Simulation summary

Crystal & Space group & Method & Remark & Formation energy from the elements [eV per atom] & experimental value \\
\hline
NaCl-type SrTe & - & r²SCAN+D3(BJ) & - & -2.1 & - \\
Mg$_2$ZnTe$_3$ & I-4m2 & LAK & - & -0.8 & - \\
Ba2AsCl & R-3m & PET-OMAD-S (machine-learned potential) & - & -1.7 & - \\
Ti2WAl5 & P4/mmm & RPBE & - & -0.3 & - \\
LaAlGe & I4$_1$md & DFT (PBEsol) & - & -0.7 & - \\
Li$_2$CuAs & P6$_3$/mmc & optB88-vdW & - & -0.5 & - \\
VMo$_2$B$_6$ & R-3m & DFT (r2SCAN) & doubtful: it includes the strain energy of another functional's geometry & -0.4 & - \\
RuIr & P-3m1 & DFT (PBEsol) & - & 0.0 & - \\
ZrVC$_2$ & P4/mmm & DFT (r2SCAN) & - & -0.6 & - \\
half-Heusler ZrNiGe & F-43m & DFT (PBEsol) & - & -0.8 & - \\
A15 Nb$_3$Pb & Pm-3n & PET-MAD-S 1.6 (machine-learned potential) & - & 0.0 & formation enthalpy = -41.6 kJ/mol (high-temperature direct synthesis calorimetry) \\
B$_6$Sb$_5$As & Cm & DFT (PBEsol) & - & 0.3 & - \\
AlGa$_2$P$_2$As & I-4m2 & PET-OMAD-S (machine-learned potential) & - & -0.4 & - \\
IrSn$_2$ & Fm-3m & DFT (PBEsol) & - & -0.3 & - \\
Cs$_3$RbH$_4$ & Pm-3m & PET-OMAD-S (machine-learned potential) & - & -0.2 & - \\
B2 YAu & Pm-3m & DFT (PBEsol) & - & -0.9 & - \\